Simulation summary

GFN1-xTB (tight binding) run on SnSiGe2 in I-42d, tetragonal, -2% isotropic strain within the (001) plane finished: cell volume per atom = 24.7 Å3/atom
rigid-ion Morse (force field) run on Zr2BaSrO6 in P4/mmm, tetragonal finished: cell volume per atom = 14.6 Å3/atom
PET-OMat-S+D3(BJ) (machine-learned potential) run on AlGaIn2S6 in P-6m2, hexagonal, P = 0.5 GPa finished: cell volume per atom = 20.6 Å3/atom
SevenNet-l3i5 (machine-learned potential) run on W3SeO12 in Pmm2, orthorhombic finished: cell volume per atom = 13.9 Å3/atom
PBEsol run on Ba2TiZrO6 in P4/mmm, at 1.5 GPa finished: cell volume per atom = 13.5 Å3/atom
PET-OMAD-S (machine-learned potential) run on WC-type tantalum carbide finished: cell volume per atom = 11.3 Å3/atom; vs observed: TaC (Fm-3m): volume = 11.04 Å³/atom (diffraction)
CHGNet 0.3.0 (machine-learned potential) run on NiPtSi2 in Pmn21, orthorhombic, uniaxial strain ε = +1.5% along [010] finished: cell volume per atom = 13.9 Å3/atom
PBEsol run on Ti2LaKO6 in Amm2, orthorhombic finished: cell volume per atom = 11.8 Å3/atom
PBEsol run on Al5Ga3N8 in P3m1, trigonal, P3m1-ordered, unlike-pair fraction 38% finished: cell volume per atom = 10.8 Å3/atom
MACE-MPA-0+D3(BJ) (machine-learned potential) run on InScO3 in R3c, rhombohedral finished: cell volume per atom = 12.4 Å3/atom
PBEsol run on Mg2AsTe2 in P63/mmc, hexagonal finished: cell volume per atom = 24.7 Å3/atom
r²SCAN run on AgPtTa3W3 in Pmmm, orthorhombic, -0.75% isotropic strain within the (001) plane finished: cell volume per atom = 16.5 Å3/atom
MACE-MPA-0 (machine-learned potential) run on PbAl2SnO6 in R32 finished: cell volume per atom = 11.1 Å3/atom
r²SCAN run on Cr3Mo4TiN8 in P3m1, trigonal, -4.5% isotropic strain within the (0001) plane finished: cell volume per atom = 8.7 Å3/atom
r²SCAN run on PbTiO2Te in I4mm, at 20 GPa finished: cell volume per atom = 14.9 Å3/atom
LDA run on Ga2PAs in Cm, monoclinic, -2% isotropic strain within the (100) plane finished: cell volume per atom = 20.6 Å3/atom
MACE-MPA-0 (machine-learned potential) run on MgInAlO4 in Imma, -1.5% biaxial strain in the (001) plane finished: cell volume per atom = 11.3 Å3/atom
PBE run on ZrHf2SiO8 in Pmm2, orthorhombic finished: cell volume per atom = 10.9 Å3/atom
PET-OMat-S+D3(BJ) (machine-learned potential) run on Ge3Si3N8 in P-6, hexagonal, +1% isotropic strain within the (0001) plane finished: cell volume per atom = 11.6 Å3/atom
r²SCAN run on Pb2CGe in P-4m2, tetragonal finished: cell volume per atom = 25.0 Å3/atom
SevenNet-l3i5 (machine-learned potential) run on TaSbO5 in Pm, monoclinic, -3% isotropic strain within the (001) plane finished: cell volume per atom = 13.5 Å3/atom
PBEsol run on Cu2Hg in P-3m1, trigonal finished: cell volume per atom = 14.5 Å3/atom
SevenNet-0 (machine-learned potential) run on TiZrSr2O6 in P4mm, tetragonal finished: cell volume per atom = 13.8 Å3/atom
GFN1-xTB (tight binding) run on SnSi3C2Ge2 in Pm, monoclinic finished: cell volume per atom = 16.3 Å3/atom
MACE-MPA-0 (machine-learned potential) run on SnGeO4 in P21/c, monoclinic finished: cell volume per atom = 11.1 Å3/atom
PBEsol run on O2-lithium cobalt oxide, -2.25% isotropic strain within the (0001) plane finished: cell volume per atom = 7.7 Å3/atom; vs observed: unstrained LiCoO2 (R-3m): volume = 8.04 Å³/atom (298 K, diffraction)
revPBE run on CoNi2Si6 in I4/mmm finished: cell volume per atom = 13.4 Å3/atom
PBEsol run on MoNb in Pm-3m, cubic finished: cell volume per atom = 16.3 Å3/atom
r²SCAN run on lithium indium oxide in P4/mmm, tetragonal, input structure in space group P4mm finished: cell volume per atom = 10.2 Å3/atom
MACE-MPA-0 (machine-learned potential) run on Ru2CaSrO6 in I-42m, tetragonal, -2.4% isotropic strain within the (001) plane finished: cell volume per atom = 11.9 Å3/atom
r²SCAN run on WMo2N3 in Cmc21, at 7.5 GPa finished: cell volume per atom = 9.9 Å3/atom
PBEsol run on Ti3HfO8 in Pm, monoclinic finished: cell volume per atom = 17.4 Å3/atom